{"formula": "TiNb", "sg": "#164", "case": "periodic 4/4 multilayer", "xc": "PET-MAD-S 1.6 (machine-learned potential)", "volume [Å^3/atom]": 18.1}
{"formula": "2H-GaP", "xc": "HSE", "volume [Å^3/atom]": 20.4, "measured": "GaP (F-43m): volume 20.24 Å³/atom (diffraction)"}
{"formula": "BaLa2O2", "sg": "#139", "xc": "GGA-PBEsol", "E_form [eV/atom]": -2.27}
{"formula": "TaNbWAl", "sg": "P4mm", "case": "1 + 1 superlattice", "xc": "GGA-PBEsol", "E_form [eV/atom]": -0.11}
{"formula": "NbWIr6", "sg": "#187", "case": "periodic 1/1 multilayer", "xc": "WC", "near-Fermi-level density of states (DOS, window half-width ≈ 0.4 eV) [states/eV per atom]": 0.474}
{"formula": "Ti4GeBCP", "sg": "#187", "case": "periodic 2/2 multilayer", "xc": "PET-OMat-S (machine-learned potential)", "E_form [eV/atom]": -0.81}
{"formula": "BaSrFeRuO6", "sg": "#216", "case": "periodic 1/1 multilayer", "xc": "GGA-PBEsol", "remark": "not the ground state; doubtful: two programs disagree under PBEsol", "magnetic moment per atom [μB per atom]": 0.44}
{"formula": "Sn2Ge2SeSTe2", "sg": "#7", "case": "periodic 2/2 multilayer", "xc": "r²SCAN", "volume [Å^3/atom]": 27.6}
{"formula": "Hf2Nb2C2SeS", "sg": "#187", "case": "periodic 1/1 multilayer", "xc": "WC", "near-Fermi-level density of states (DOS, window half-width ≈ 0.4 eV) [states/eV per atom]": 0.378}
{"formula": "RbAlP", "sg": "#12", "xc": "HSE", "m_h* (harmonic average over directions) [m_0]": 0.477}
{"formula": "RbGaS2", "sg": "#40", "xc": "HSE06+BSE", "E_b^exc of the direct-exciton ground state [eV]": 0.940, "refractive index at 589 nm including excitonic effects": 2.067}
{"formula": "β-RbCuC2", "xc": "r²SCAN", "calculated E_g [eV]": 1.99}
{"formula": "BaSrNi2Zn2Ge4", "sg": "#21", "xc": "HSE", "calculated E_g [eV]": 0.00}
{"formula": "Zr2SnPt", "sg": "#12", "case": "periodic 4/4 multilayer", "xc": "HSE", "remark": "doubtful: it includes the strain energy of another functional's geometry", "E_form [eV/atom]": -0.85}
{"formula": "ScInTeSe", "sg": "#6", "case": "periodic 1/1 multilayer", "xc": "HSE", "calculated E_g [eV]": 0.67}
{"formula": "Ti4Ga2GeC", "sg": "#164", "case": "periodic 1/1 multilayer", "xc": "r²SCAN", "calculated E_g [eV]": 0.00}